First-principles data

When Hf2Ag in I4/mmm (-1.5% biaxial strain in the (001) plane) is calculated with DFT-PBEsol, the unit-cell parameter a is 3.130 angstrom, the c lattice constant is 12.06 angstrom, the crystallographic density Dx is 13.06 g/cm3, the mean nearest-neighbor separation is 2.976 angstrom, the minimum first-shell distance around Ag is 2.976 angstrom and the longest Ag bond length in the first coordination shell is 3.130 angstrom.

We ran DFT-PBE on Ca2ZnN2 in I4/mmm, No. 139 (uniaxial [110] strain of -2.4%) and found that its unit-cell parameter a is 3.563 angstrom, its c lattice constant is 12.63 angstrom, its crystallographic density Dx is 3.596 g/cm3, its mean nearest-neighbor separation is 2.069 angstrom, its minimum first-shell distance around Ca is 2.414 angstrom and its longest Ca bond length in the first coordination shell is 2.567 angstrom. Experiment gives unstrained Ca2ZnN2 (I4/mmm) a = 3.583, c = 12.658 Å (diffraction).

We ran DFT-PBE on Ga6Al2NP7 in Pm (-1.6% biaxial strain in the (100) plane) and found that its unit-cell parameter a is 9.359 angstrom, its b lattice parameter is 3.756 angstrom, its c lattice constant is 9.181 angstrom, its crystallographic density Dx is 3.823 g/cm3, its mean nearest-neighbor separation is 2.262 angstrom and its minimum first-shell distance around P is 2.322 angstrom.

When HfZrO4 in Pmmn, No. 59 (uniaxial [100] strain of -1%) is calculated with DFT (LDA), the unit-cell parameter a is 3.509 angstrom, the b lattice parameter is 3.566 angstrom, the c lattice constant is 10.20 angstrom, the crystallographic density Dx is 8.685 g/cm3, the mean nearest-neighbor separation is 2.059 angstrom and the minimum first-shell distance around Zr is 2.060 angstrom.

When TaCo4Al in P-3m1, No. 164 (FM ordering) is calculated with DFT-PBE, the unit-cell parameter a is 4.720 angstrom, the c lattice constant is 7.617 angstrom, the crystallographic density Dx is 10.03 g/cm3 and the mean nearest-neighbor separation is 2.441 angstrom.

When CaSc2ZrO6 in P2_1/c, No. 14 is calculated with DFT-PBEsol, the unit-cell parameter a is 8.887 angstrom, the b lattice parameter is 5.141 angstrom, the c lattice constant is 5.507 angstrom, the crystallographic density Dx is 4.189 g/cm3, the mean nearest-neighbor separation is 2.056 angstrom and the conventional unit cell angle β is 91.69 °.

We ran DFT-PBEsol on cubic CaF2 and found that its unit-cell parameter a is 5.418 angstrom, its crystallographic density Dx is 3.260 g/cm3, its mean nearest-neighbor separation is 2.346 angstrom, its minimum first-shell distance around Ca is 2.346 angstrom and its longest Ca bond length in the first coordination shell is 2.346 angstrom. In experiments on it, a = 5.463 Å and the density is 3.18 g/cm³ (CaF2 type).

When wurtzite AlAs in P63mc (-3% biaxial strain in the (0001) plane) is calculated with DFT (LDA), the unit-cell parameter a is 3.862 angstrom, the c lattice constant is 6.651 angstrom, the crystallographic density Dx is 3.939 g/cm3, the mean nearest-neighbor separation is 2.399 angstrom, the minimum first-shell distance around As is 2.399 angstrom and the longest As bond length in the first coordination shell is 2.440 angstrom. Experimentally, unstrained AlAs (F-43m) has a density of 3.79 g/cm³ (298 K).

We ran DFT-PBEsol on B2NP in P3m1, No. 156 and found that its unit-cell parameter a is 2.876 angstrom, its c lattice constant is 4.853 angstrom, its crystallographic density Dx is 3.181 g/cm3 and its mean nearest-neighbor separation is 1.689 angstrom.

We ran PBE+D3(BJ) on Hf2ZrTiS8 in P2/m, No. 10 (uniaxial [010] strain of +4.5%) and found that its unit-cell parameter a is 8.234 angstrom, its b lattice parameter is 3.722 angstrom, its c lattice constant is 8.417 angstrom, its crystallographic density Dx is 4.858 g/cm3, its mean nearest-neighbor separation is 2.496 angstrom and its minimum first-shell distance around Zr is 2.551 angstrom.

When MnZn3 in P63/mmc (-1% uniaxial strain along [1-100]) is calculated with DFT-PBEsol, the unit-cell parameter a is 5.322 angstrom, the c lattice constant is 4.269 angstrom, the crystallographic density Dx is 7.902 g/cm3, the mean nearest-neighbor separation is 2.624 angstrom, the minimum first-shell distance around Mn is 2.622 angstrom and the longest Mn bond length in the first coordination shell is 2.692 angstrom. As measured, unstrained MnZn3 (ε', Ni3Sn type, P63/mmc) has a = 2.75 Å (hcp subcell, metastable quenched phase).

When RuSbAs in Pmn21 (-1% biaxial strain in the (010) plane) is calculated with DFT-PBE, the unit-cell parameter a is 3.092 angstrom, the b lattice parameter is 6.527 angstrom, the c lattice constant is 5.693 angstrom, the crystallographic density Dx is 8.605 g/cm3, the mean nearest-neighbor separation is 2.531 angstrom and the minimum first-shell distance around As is 2.472 angstrom. In experiments on unstrained RuSbAs (loellingite, Pnnm), the density is 8.45 g/cm³ (298 K).

When Cd3ZnSeTe3 in R3m (at 1.5 GPa) is calculated with DFT (r2SCAN), the unit-cell parameter a is 4.432 angstrom, the c lattice constant is 43.66 angstrom, the crystallographic density Dx is 5.797 g/cm3, the mean nearest-neighbor separation is 2.674 angstrom, the minimum first-shell distance around Te is 2.622 angstrom and the longest Te bond length in the first coordination shell is 2.814 angstrom.

When InGaAsSb in R3m (+0.5% biaxial strain in the (0001) plane) is calculated with DFT-PBE, the unit-cell parameter a is 4.409 angstrom, the c lattice constant is 21.42 angstrom, the crystallographic density Dx is 5.267 g/cm3, the mean nearest-neighbor separation is 2.594 angstrom, the minimum first-shell distance around In is 2.695 angstrom and the longest In bond length in the first coordination shell is 2.872 angstrom.

We ran DFT (r2SCAN) on AgAlO2 in R-3m, No. 166 and found that its unit-cell parameter a is 2.859 angstrom, its c lattice constant is 17.67 angstrom, its crystallographic density Dx is 6.644 g/cm3 and its mean nearest-neighbor separation is 2.080 angstrom. Measurements on it find a = 2.89, c = 18.27 Å (3-layer polytype, powder).

We ran DFT (r2SCAN) on HfZr2TiO8 in Cm, No. 8 (biaxial ε∥ = -0.75%, (010) plane) and found that its unit-cell parameter a is 11.03 angstrom, its b lattice parameter is 3.979 angstrom, its c lattice constant is 7.827 angstrom, its crystallographic density Dx is 5.549 g/cm3, its mean nearest-neighbor separation is 2.001 angstrom and its minimum first-shell distance around Ti is 1.910 angstrom.

When Sb4Se3Te3 in P2/m, No. 10 is calculated with PBE+D3(BJ), the unit-cell parameter a is 7.184 angstrom, the b lattice parameter is 4.152 angstrom, the c lattice constant is 9.947 angstrom, the crystallographic density Dx is 6.365 g/cm3, the mean nearest-neighbor separation is 2.900 angstrom and the conventional unit cell angle β is 103.3 °.

When W3Ge2Si4 in Fmm2, No. 42 (biaxial ε∥ = +1.6%, (010) plane) is calculated with DFT (r2SCAN), the unit-cell parameter a is 4.671 angstrom, the b lattice parameter is 13.73 angstrom, the c lattice constant is 8.053 angstrom, the crystallographic density Dx is 10.41 g/cm3, the mean nearest-neighbor separation is 2.611 angstrom and the minimum first-shell distance around Si is 2.590 angstrom.

When CoFe in Pmm2, No. 25 is calculated with DFT-PBEsol, the unit-cell parameter a is 2.781 angstrom, the b lattice parameter is 3.964 angstrom, the c lattice constant is 7.931 angstrom, the crystallographic density Dx is 8.719 g/cm3, the mean nearest-neighbor separation is 2.412 angstrom and the minimum Co–neighbor distance d_min is 2.401 angstrom. In the lab, CoFe (phase not stated) shows a density of 8031 kg/m³.

When LiZnC12 in P6/mmm, No. 191 (biaxial ε∥ = +0.8%, (11-20) plane) is calculated with DFT-PBE, the unit-cell parameter a is 4.321 angstrom, the c lattice constant is 11.88 angstrom, the crystallographic density Dx is 1.880 g/cm3, the mean nearest-neighbor separation is 1.704 angstrom, the minimum first-shell distance around C is 1.433 angstrom and the longest C bond length in the first coordination shell is 1.439 angstrom.

We ran PBE+D3(BJ) on WMo3Se8 in Imm2 (+1.6% biaxial strain in the (010) plane) and found that its unit-cell parameter a is 3.332 angstrom, its b lattice parameter is 25.32 angstrom, its c lattice constant is 5.771 angstrom, its crystallographic density Dx is 7.529 g/cm3, its mean nearest-neighbor separation is 2.540 angstrom and its minimum first-shell distance around W is 2.539 angstrom.

We ran DFT-PBE on YLuO3 in P3m1, No. 156 and found that its unit-cell parameter a is 3.618 angstrom, its c lattice constant is 5.833 angstrom, its crystallographic density Dx is 7.833 g/cm3, its mean nearest-neighbor separation is 2.246 angstrom, its minimum first-shell distance around O is 2.153 angstrom and its longest O bond length in the first coordination shell is 2.569 angstrom.

We ran DFT-PBEsol on PbCdSSe in P3m1 and found that its unit-cell parameter a is 4.316 angstrom, its c lattice constant is 7.709 angstrom, its crystallographic density Dx is 5.749 g/cm3 and its mean nearest-neighbor separation is 2.624 angstrom.

When LaYO3 in P-3m1, No. 164 (biaxial ε∥ = +1.2%, (0001) plane) is calculated with DFT (LDA), the unit-cell parameter a is 3.807 angstrom, the c lattice constant is 11.41 angstrom, the crystallographic density Dx is 6.397 g/cm3, the mean nearest-neighbor separation is 2.323 angstrom, the minimum first-shell distance around O is 2.226 angstrom and the longest O bond length in the first coordination shell is 2.846 angstrom.